Simulation summary

compound	space group	case	measured	theory	remark	result
Be₂BaPAs	I4mm	-	-	SevenNet-0 (machine-learned potential)	doubtful: it relaxed to a cell whose proportions differ from the given one's by over 8%	lowest zone-center optical phonon frequency (negative if imaginary) 75.28 1/cm
Ca-Cu-Zn compound CaCu₄Zn₂	I4/mmm	keeping the CaAg₄Zn₂ lattice	-	DFT (r2SCAN)	-	average nearest-neighbor distance 2.653 Å; mean distance d_avg of the 11 nearest atoms from the Cu site 2.911 Å
Pd-Cd compound Pd₃Cd₂	I4/mmm	-	-	SCAN+rVV10	-	D(E) averaged from about 0.2 eV below to about 0.2 eV above E_F 0.286 states/eV per atom
Mn-Ir compound Mn₃Ir	Pm-3n	-	-	DFT (r2SCAN)	not the ground state; doubtful	D(E) averaged from about 0.2 eV below to about 0.2 eV above E_F 1.013 states/eV per atom
zirconium palladium boride (ZrPd₃B)	Pm-3m	-	-	GAM	-	V/N 15.2 Å3/atom
tetradymite-type Sb₂SeTe₂	-	-	highest zone-centre phonon = 168 cm⁻¹ (rhombohedral tetradymite-type, 300 K, polarised micro-Raman)	r²SCAN+D3(BJ)	without LO-TO splitting	ω_max(Γ) 185 1/cm
Zr4AuAg	P4/mmm	-	-	hybrid DFT (HSE06)	-	lowest zone-center optical phonon frequency (negative if imaginary) 66.11 1/cm
Zr₂N₂O	C2/m	-	-	DFT (LDA)	-	calculated band gap E_g 2.14 eV
Sr₄SbBiO	I4mm	-	-	HISS	-	calculated min. direct gap 1.939 eV
GaAsO3	R3m	-	-	DFT-PBEsol	-	hole conductivity effective mass (directional harmonic mean) 1.577 m0; elastic stiffness coefficient c11 219.1 GPa; elastic stiffness coefficient c12 125.5 GPa; elastic stiffness coefficient c13 33.56 GPa; elastic stiffness coefficient c33 129.7 GPa
dhcp copper	-	-	Cu (Fm-3m): density = 8.92 g/cm³ (annealed)	DFT (r2SCAN)	-	ρ 9.216 g/cm³; average nearest-neighbor distance 2.529 Å; lattice parameter a 2.530 Å; length of lattice vector c 8.259 Å; mean distance d_avg of the 12 nearest atoms from the Cu site 2.530 Å
fluorite-type strontium chloride	Fm-3m	-	longitudinal speed of sound = 4.152 km/s (fluorite, single crystal, 300 K, isotropic Hill average from single-crystal elastic constants, ultrasonic pulse), transverse speed of sound = 2.173 km/s (fluorite, 298 K, isotropic Hill average from single-crystal constants, Brillouin scattering elastic constants), Debye temperature = 236.7 K (fluorite, 298 K, from elastic constants, from Hill average velocities, Brillouin scattering elastic constants)	DFT (r2SCAN)	-	v_L (polycrystal) 4.347 km/s; transverse acoustic velocity v_T in polycrystalline form 2.221 km/s; Debye temperature (elastic) 242.6 K
barium nickel gold arsenide (Ba₂NiAuAs₂)	P-6m2	-	-	DFT (r2SCAN)	doubtful	intraband plasma energy for polarisation parallel to the c axis 0.170 eV
lanthanum gold sulfide (La₅AuS₈)	I-4	-	-	SCAN	-	hole conductivity effective mass (directional harmonic mean) 0.965 m0
CsCl-type titanium aluminide	-	-	-	hybrid DFT (HSE06)	without LO-TO splitting	ω_max(Γ) 328 1/cm
strontium nickel silicide (SrNi₂Si₂)	I4/mmm	(001) plane strained biaxially by -3.6%	-	hybrid DFT (HSE06)	without LO-TO splitting	ω_max(Γ) 364 1/cm
scandium aluminum tungsten oxide (ScAlWO₆)	P-31c	-	-	DFT-PBEsol	-	hole conductivity effective mass (directional harmonic mean) 2.039 m0; Hill-averaged shear modulus G_H 92.14 GPa; isotropic Young's modulus in the Voigt–Reuss–Hill (VRH) scheme 236.7 GPa; elastic stiffness coefficient c11 354.1 GPa; elastic stiffness coefficient c12 149.5 GPa
TaIr	P4/mmm	-	-	optB88-vdW	-	lowest zone-center optical phonon frequency (negative if imaginary) 117.2 1/cm
Ti-Ag-Zn-Al compound TiAgZnAl	F-43m	-	-	hybrid DFT (HSE06)	-	K_0 115 GPa
InGaSe2I2	Cm	-	-	PET-OMat-S+D3(BJ) (machine-learned potential)	-	Hill-averaged shear modulus G_H 7.30 GPa; isotropic Young's modulus in the Voigt–Reuss–Hill (VRH) scheme 18.92 GPa; Voigt-Reuss-Hill Poisson ratio ν_VRH 0.296
Zr-Ti-Mo compound ZrTiMo	I4mm	-	-	r²SCAN+rVV10	-	D(E) averaged from about 0.2 eV below to about 0.2 eV above E_F 1.383 states/eV per atom; Fermi-surface average of v_F 2.634 10⁵ m/s
B1 strontium oxide	-	+1% [110] uniaxial strain	unstrained SrO (Fm-3m): highest zone-centre phonon = 224.2 cm⁻¹ (TO mode)	DFT (r2SCAN)	without LO-TO splitting	ω_max(Γ) 223 1/cm
Hg3ZnS3Se	P3m1	-	-	LDA+SOC	doubtful: it includes the strain energy of another functional's geometry	heat of formation -0.34 eV per atom
barium tin tungsten oxide (BaSnWO₆)	P312	-	-	DFT (r2SCAN)	-	lowest zone-center optical phonon frequency (negative if imaginary) 80.56 1/cm; relative permittivity ε_r (electronic contribution, averaged over directions) 3.779; direction-averaged n(0) 1.944; birefringence (n_e − n_o) -0.243